Simulation summary

SevenNet-l3i5 (machine-learned potential) gives Pb2GaNbO6 (space group P4/mmm) a shear modulus (Hill average) of 76.82 GPa, a Young's modulus (Hill average) of 197.6 GPa, an elastic constant C11 of 277.0 GPa, an elastic constant C12 of 96.94 GPa, an elastic constant C13 of 101.2 GPa and an elastic constant C33 of 234.2 GPa.

MACE-MPA-0 (machine-learned potential) predicts that zinc-blende ZnO has a shear modulus (Hill average) of 41.39 GPa, a Young's modulus (Hill average) of 112.2 GPa, an elastic constant C11 of 157.7 GPa, an elastic constant C12 of 115.2 GPa, an elastic constant C44 of 64.55 GPa and a Poisson's ratio (Hill average) of 0.355. Measurements on ZnO (P63mc) find a shear modulus of 45.6 GPa (polycrystal, 298 K, density 5700 kg/m3, read from graph) and a Young's modulus of 123.6 GPa (single crystal, 298 K). Measurements on ZnO (wurtzite, P63mc) find a Poisson's ratio of 0.353 (single crystal, average computed from measured stiffnesses).

MACE-MPA-0 (machine-learned potential) gives cubic AlMo₄Se₈ (space group F-43m, cubic) a shear modulus (Hill average) of 36.42 GPa, a Young's modulus (Hill average) of 95.25 GPa, an elastic constant C11 of 125.8 GPa, an elastic constant C12 of 60.99 GPa, an elastic constant C44 of 39.38 GPa and a Poisson's ratio (Hill average) of 0.308.

MACE-MPA-0+D3(BJ) (machine-learned potential) gives rhombohedral Ga₂SeTe (space group R3m, rhombohedral) a shear modulus (Hill average) of 18.42 GPa, a Young's modulus (Hill average) of 46.39 GPa, an elastic constant C11 of 73.03 GPa, an elastic constant C12 of 21.76 GPa, an elastic constant C13 of 15.60 GPa and an elastic constant C33 of 45.89 GPa.

PET-MAD-S 1.6 (machine-learned potential) predicts that hexagonal GaInO₃ (space group P6₃/mmc, hexagonal) has a shear modulus (Hill average) of 85.36 GPa, a Young's modulus (Hill average) of 223.0 GPa, an elastic constant C11 of 295.0 GPa, an elastic constant C12 of 151.3 GPa, an elastic constant C13 of 135.1 GPa and an elastic constant C33 of 292.1 GPa.

MACE-MPA-0 (machine-learned potential) gives MnPtNi6 (space group P4/mmm) a shear modulus (Hill average) of 92.11 GPa, a Young's modulus (Hill average) of 238.9 GPa, an elastic constant C11 of 279.1 GPa, an elastic constant C12 of 159.7 GPa, an elastic constant C13 of 155.7 GPa and an elastic constant C33 of 264.2 GPa.

PET-MAD-S 1.6 (machine-learned potential) predicts that orthorhombic H₂ScV (space group Pmmm, orthorhombic) has a shear modulus (Hill average) of 46.37 GPa, a Young's modulus (Hill average) of 121.6 GPa, a Poisson's ratio (Hill average) of 0.311, a longitudinal speed of sound in a polycrystal of 6.544 km/s, a transverse speed of sound in a polycrystal of 3.428 km/s and an elastic Debye temperature of 524.6 K.

SevenNet-l3i5 (machine-learned potential) predicts that trigonal MoN₂W (space group P-3m1, trigonal) has a shear modulus (Hill average) of 123.0 GPa, a Young's modulus (Hill average) of 327.3 GPa, an elastic constant C11 of 472.6 GPa, an elastic constant C12 of 246.8 GPa, an elastic constant C13 of 210.6 GPa and an elastic constant C33 of 617.7 GPa.

GFN1-xTB (tight binding) predicts that Ti7V (space group P-6m2) has a shear modulus (Hill average) of 54.09 GPa, a Young's modulus (Hill average) of 143.7 GPa, an elastic constant C11 of 231.2 GPa, an elastic constant C12 of 116.1 GPa, an elastic constant C13 of 88.70 GPa and an elastic constant C33 of 209.1 GPa.

DFT (LDA) gives cubic barium metatitanate (space group Pm-3m, cubic) a shear modulus (Hill average) of 125.0 GPa, a Young's modulus (Hill average) of 309.1 GPa, an elastic constant C11 of 347.5 GPa, an elastic constant C12 of 118.9 GPa and an elastic constant C44 of 132.8 GPa. Experiment gives it a Young's modulus of 120 GPa (cubic, ceramic, above Tc), a C11 of 214 GPa (cubic), a C12 of 140 GPa (cubic) and a C44 of 119 GPa (cubic). Experiment gives BaTiO3 (tetragonal, P4mm) a shear modulus of 67 GPa (polycrystal, 293 K, isotropic average from single-crystal data).

DFT-r2SCAN gives orthorhombic Cs₂Se₃ (space group Cmc2₁, orthorhombic) a shear modulus (Hill average) of 6.39 GPa, a Young's modulus (Hill average) of 16.30 GPa, a Poisson's ratio (Hill average) of 0.276, a longitudinal speed of sound in a polycrystal of 2.193 km/s and a transverse speed of sound in a polycrystal of 1.220 km/s.

r²SCAN+rVV10 predicts that HfPt3Se8 (space group C2/m) has a shear modulus (Hill average) of 19.39 GPa, a Young's modulus (Hill average) of 49.41 GPa and a Poisson's ratio (Hill average) of 0.274.

PET-MAD-S 1.6 (machine-learned potential) predicts that HfNb2Mo3N6 (space group P3m1) has a shear modulus (Hill average) of 185.0 GPa, a Young's modulus (Hill average) of 459.2 GPa, an elastic constant C11 of 457.4 GPa, an elastic constant C12 of 170.0 GPa, an elastic constant C13 of 205.4 GPa and an elastic constant C33 of 617.8 GPa.

PET-OMat-S (machine-learned potential) predicts that FeCo3 (space group Pm-3m) has a shear modulus (Hill average) of 76.07 GPa, a Young's modulus (Hill average) of 200.4 GPa, an elastic constant C11 of 234.8 GPa, an elastic constant C12 of 156.7 GPa, an elastic constant C44 of 118.6 GPa and a Poisson's ratio (Hill average) of 0.317.

PET-MAD-S 1.6 (machine-learned potential) gives trigonal CdSSeZn (space group P3m1, trigonal) a shear modulus (Hill average) of 20.96 GPa, a Young's modulus (Hill average) of 56.29 GPa, an elastic constant C11 of 88.05 GPa, an elastic constant C12 of 46.57 GPa, an elastic constant C13 of 40.28 GPa and an elastic constant C33 of 108.6 GPa.

MACE-MPA-0 (machine-learned potential) gives trigonal Cu₂InO₄Sc (space group P-3m1, trigonal) a shear modulus (Hill average) of 36.15 GPa, a Young's modulus (Hill average) of 98.79 GPa, an elastic constant C11 of 175.5 GPa, an elastic constant C12 of 71.13 GPa, an elastic constant C13 of 86.01 GPa and an elastic constant C33 of 316.1 GPa.

DFT (LDA) gives 1T-stannic selenide a shear modulus (Hill average) of 20.09 GPa, a Young's modulus (Hill average) of 51.28 GPa, an elastic constant C11 of 110.4 GPa, an elastic constant C12 of 33.17 GPa and an elastic constant C13 of 22.08 GPa.

DFT-PBEsol gives FeSi-type cobalt monosilicide a shear modulus (Hill average) of 128.3 GPa, a Young's modulus (Hill average) of 327.2 GPa, an elastic constant C11 of 408.1 GPa, an elastic constant C12 of 159.1 GPa and an elastic constant C44 of 131.0 GPa. As measured, CoSi (P213) has a C11 of 354.3 GPa (single crystal, 6.5 K, sound velocities), a C12 of 131.3 GPa (single crystal, 300 K) and a C44 of 118.5 GPa (single crystal, 6.5 K, sound velocities).

DFT-PBEsol predicts that trigonal As₂O₆Pb (space group P-31m, trigonal) has a shear modulus (Hill average) of 58.61 GPa, a Young's modulus (Hill average) of 152.0 GPa, an elastic constant C11 of 272.0 GPa, an elastic constant C12 of 113.2 GPa and an elastic constant C13 of 67.23 GPa.

PET-OMAD-S (machine-learned potential) predicts that orthorhombic Al₈BaNa (space group Cmmm, orthorhombic) has a shear modulus (Hill average) of 25.09 GPa, a Young's modulus (Hill average) of 64.20 GPa, a Poisson's ratio (Hill average) of 0.279, a longitudinal speed of sound in a polycrystal of 5.382 km/s, a transverse speed of sound in a polycrystal of 2.979 km/s and an elastic Debye temperature of 352.1 K.

MACE-MPA-0 (machine-learned potential) predicts that Ag2GaAlO4 (space group P-6m2) has a shear modulus (Hill average) of 61.63 GPa, a Young's modulus (Hill average) of 162.3 GPa, an elastic constant C11 of 241.1 GPa, an elastic constant C12 of 86.29 GPa, an elastic constant C13 of 67.04 GPa and an elastic constant C33 of 439.1 GPa.

PET-MAD-S 1.6 (machine-learned potential) predicts that YInN2 (space group R-3m) has a shear modulus (Hill average) of 84.74 GPa, a Young's modulus (Hill average) of 220.6 GPa, an elastic constant C11 of 334.8 GPa, an elastic constant C12 of 121.2 GPa, an elastic constant C13 of 105.9 GPa and an elastic constant C33 of 330.1 GPa.

DFT-PBEsol gives Ru4Ge3Si (space group R3) a shear modulus (Hill average) of 93.70 GPa, a Young's modulus (Hill average) of 243.9 GPa, an elastic constant C11 of 352.1 GPa, an elastic constant C12 of 142.2 GPa, an elastic constant C13 of 119.2 GPa and an elastic constant C33 of 379.2 GPa.

PET-OMat-S (machine-learned potential) predicts that Al2NP (space group P3m1) has a shear modulus (Hill average) of 59.95 GPa, a Young's modulus (Hill average) of 152.7 GPa, an elastic constant C11 of 183.4 GPa, an elastic constant C12 of 61.15 GPa, an elastic constant C13 of 72.43 GPa and an elastic constant C33 of 245.7 GPa.